Calculated properties

Q: What does DFT (LDA) give for Cs2SnF6 [#225]?
A: The CBM effective mass is 0.66 m_e.

Task: estimate the DFT-PBEsol result for Sc4Ir2Mg [#166].
Answer: atomic volume 19.3 Å³ per atom

Q: What does r2SCAN+D3(BJ) give for C14H16Cu2N8S4 [#2] (at 0.5 GPa)?
A: The magnetic moment is 0.05 μB per atom.

Task: estimate the rev-vdW-DF2 result for MgIn2SnO6 [#164].
Answer: ΔEf -1.79 eV per atom

Task: estimate the DFT-PBEsol result for Hf2ZrSiO8 [Pm] (on the lattice of Hf2ZrTiO8).
Answer: calculated VBM–CBM gap 3.73 eV

Task: estimate the DFT-PBEsol result for Y5HfN6 [#12] (at 10 GPa).
Answer: atomic volume 13.0 Å³ per atom

Task: estimate the HSE12 result for GeH3BCl5NSi [#11] (at 2 GPa).
Answer: calculated VBM–CBM gap 6.52 eV

Task: estimate the DFT-PBEsol result for Gd2Ag2In [#127] (on the lattice of Gd2Ni2In).
Answer: mean nearest-neighbor separation 2.735 Å and average nearest-neighbor distance at the 9-coordinate Ag site 2.824 Å

Q: What does v2-sregTM give for VTaS4 [#2] (remark: doubtful: the average over energy may be far from the value at the Fermi level itself, and can even change the other way)?
A: The electronic density of states near the Fermi level (within about 0.4 eV) is 0.611 states/eV per atom.

Q: What does DFT-PBEsol give for MgAg2SnTe4 [#39]?
A: The atomic volume is 32.7 Å³ per atom.

Q: What does PET-OMAD-S (machine-learned potential) give for La4PtSe3 [Cmmm] (+1% uniaxial strain along [010])?
A: The strain energy is 0.751 meV per atom and the uniaxial normal stress (compression negative) is 0.893 GPa.

Task: estimate the SevenNet-0 (machine-learned potential) result for CdCr2GeO6 [#146].
Answer: atomic volume 10.9 Å³ per atom

Task: estimate the MACE-MPA-0 (machine-learned potential) result for AlPb2TaO6 [Fm-3m].
Answer: isotropic shear modulus μ (Hill approximation) 80.39 GPa, VRH Young's modulus 207.7 GPa, Poisson's ratio (Voigt–Reuss–Hill average) 0.292, aggregate compressional wave velocity VP 5.362 km/s, transverse elastic wave velocity in the polycrystal 2.908 km/s and θD^el 415.7 K

Q: What does r2SCAN+D3(BJ) give for C5H4O3 [P21/c] (at 8 GPa) (remark: doubtful: the cell isn't fully relaxed)?
A: The CBM effective mass is 2.18 m_e.

Q: What does HSE12s give for Al4SnSb2Se [I-42m]?
A: The CBM effective mass is 0.19 m_e.

Task: estimate the DFT (r2SCAN) result for CdHg3STe3 [#38] (-1% biaxial strain in the (001) plane).
Answer: length of lattice vector a 4.483 Å, b 8.985 Å, unit cell dimension c 13.01 Å, ρ 7.156 g/cm3, mean nearest-neighbor separation 2.706 Å and shortest S nearest-neighbour distance 2.625 Å

Q: What does revTPSS give for KBiTi2O6 [#146]?
A: The median of the energy distribution of optical transitions is 5.638 eV.

Q: What does DFT (r2SCAN) give for Na3TaF8 [C2/c]?
A: The length of lattice vector a is 11.47 Å, the b is 5.315 Å, the unit cell dimension c is 11.06 Å, the ρ is 4.605 g/cm3, the mean nearest-neighbor separation is 2.070 Å and the lattice parameter β (conventional cell) is 120.7 degrees.
Measurements on it find a = 11.52, b = 5.38, c = 11.21 Å (X-ray diffraction, on the paper's own axes).

Q: What does PET-OMat-S (machine-learned potential) give for Be2NiPdO6 [#146]?
A: The isotropic shear modulus μ (Hill approximation) is 63.51 GPa, the VRH Young's modulus is 156.2 GPa, the elastic tensor component C11 is 341.5 GPa, the elastic tensor component C12 is 53.82 GPa, the elastic tensor component C13 is 7.64 GPa and the elastic tensor component C33 is 139.8 GPa.

Task: estimate the DFT (r2SCAN) result for TiRuRhAl [#216].
Answer: isotropic shear modulus μ (Hill approximation) 133.8 GPa, VRH Young's modulus 335.4 GPa, elastic tensor component C11 422.3 GPa, elastic tensor component C12 129.3 GPa, elastic tensor component C44 125.9 GPa and Poisson's ratio (Voigt–Reuss–Hill average) 0.254

Task: estimate the DFT (r2SCAN) result for PbLa2Nb2O9 [#139] (on the lattice of BaLa2Nb2O9).
Answer: direction-averaged hole mass mh (harmonic mean) 1.095 m_e

Q: What does hybrid DFT (HSE06) give for Hf4MnRh3 [#123] (+0.8% uniaxial strain along [110])?
A: The atomic volume is 16.9 Å³ per atom.

Task: estimate the DFT (LDA) result for MgCN2 [R-3m] (-0.5% biaxial strain in the (11-20) plane).
Answer: direction-averaged hole mass mh (harmonic mean) 1.136 m_e, strain energy 0.506 meV per atom and avg. in-plane stress (+ = tension) -1.569 GPa

Q: What does vdW-DF give for HfSn2SSe5 [#156] (+0.75% uniaxial strain along [1-100]) (remark: doubtful: the differences between the cells may be largely numerical noise or rounding)?
A: The CBM effective mass is 0.42 m_e.

Q: What does DFT (r2SCAN) give for δ′-NbN?
A: The electronic density of states near the Fermi level (within about 0.2 eV) is 0.180 states/eV per atom and the average Fermi velocity is 4.543 10⁵ m/s.

Q: What does DFT-PBEsol give for Ni2In-type MnFeGe [#194] (+3% uniaxial strain along [1-100])?
A: The atomic volume is 11.9 Å³ per atom.

Task: estimate the mBEEF result for Na2AlScTe4 [P2/m].
Answer: direction-averaged hole mass mh (harmonic mean) 0.337 m_e

Q: What does PET-MAD-S 1.6+D3(BJ) (machine-learned potential) give for Zn6SSe2Te3 [#39]?
A: The atomic volume is 24.5 Å³ per atom.

Task: estimate the hybrid DFT (HSE06) result for NiMoSb2 [#194].
Answer: ΔEf -0.06 eV per atom

Task: estimate the DFT (r2SCAN) result for BaHfP2 [#166].
Answer: length of lattice vector a 3.965 Å, unit cell dimension c 21.66 Å, ρ 6.381 g/cm3 and mean nearest-neighbor separation 2.809 Å

Q: What does TM give for CrAs2 [#58] (spins parallel)?
A: The magnetic moment is 0.67 μB per atom.

Q: What does MACE-MPA-0 (machine-learned potential) give for La4Y4SnGe3C2 [#38]?
A: The ΔEf is -0.72 eV per atom.